Simulation summary

- HgAg$_2$As$_2$ (Cmcm): r2SCAN+rVV10 magnetic moment per atom 0.00 μB/atom
- IrCaB$_2$ (Pnma): DFT (PBEsol) magnetic moment per atom 0.00 μB/atom
- AlB2-type Ga$_2$Dy: r2SCAN meta-GGA (remark: 4f moments left out) magnetic moment per atom 0.00 μB/atom
- CuNiCaP$_2$ (I$\bar{4}$m2): r2SCAN meta-GGA magnetic moment per atom 0.00 μB/atom
- Ca2BiVO6 (Cmc21): r2SCAN meta-GGA magnetic moment per atom 0.00 μB/atom
- Ba$_3$GeS$_4$ (R3m): r2SCAN meta-GGA magnetic moment per atom 0.00 μB/atom
- Rh$_2$FeNb (P4/mmm): r2SCAN meta-GGA magnetic moment per atom 0.00 μB/atom
- BiMgLi$_2$ (Fm$\bar{3}$m): r2SCAN+rVV10 magnetic moment per atom 0.00 μB/atom
- Re$_2$Bi$_4$O$_{13}$ (P2$_1$): vdW-DF-cx magnetic moment per atom 0.00 μB/atom
- P3-type sodium cobalt oxide: r2SCAN+U magnetic moment per atom 0.00 μB/atom
- Ga$_2$AuLi (Fm$\bar{3}$m): r2SCAN meta-GGA magnetic moment per atom 0.00 μB/atom
- SrAu3Ge (P4mm): r2SCAN meta-GGA magnetic moment per atom 0.00 μB/atom
- Li3Pd2Bi2 (R3m): r2SCAN meta-GGA magnetic moment per atom 0.00 μB/atom
- SiClF$_2$ (P$\bar{1}$): r2SCAN+rVV10 magnetic moment per atom 0.00 μB/atom
- MgEu$_2$Si$_2$O$_7$ (P$\bar{4}$2$_1$m): r2SCAN meta-GGA (remark: the magnetic order is undecided) magnetic moment per atom 1.17 μB/atom [observed: saturation moment per atom 1.1 μB (powder, M(H) up to 9 T at 1.8 K)]
- HfGe$_2$Te$_5$ (Cmcm): r2SCAN+rVV10 magnetic moment per atom 0.00 μB/atom
- Sn$_3$Hg$_3$Rb$_4$F$_{18}$ (C2/m): r2SCAN+rVV10 magnetic moment per atom 0.00 μB/atom
- NaEuSnF6 (P3): r2SCAN+rVV10 magnetic moment per atom 0.67 μB/atom
- AlAgCl$_5$ (I$\bar{4}$): r2SCAN+rVV10 magnetic moment per atom 0.00 μB/atom
- Ba$_2$Ge (Pnma): r2SCAN+rVV10 magnetic moment per atom 0.00 μB/atom
- PdTl$_2$Se$_2$ (Immm): r2SCAN+rVV10 magnetic moment per atom 0.00 μB/atom
- TaBiO$_2$F$_4$ (I$\bar{4}$m2): r2SCAN meta-GGA magnetic moment per atom 0.00 μB/atom
- 1T-tantalum disulfide (P$\bar{3}$m1): r2SCAN+rVV10 magnetic moment per atom 0.00 μB/atom
- TcScB$_2$ (Amm2): DFT (PBE) magnetic moment per atom 0.00 μB/atom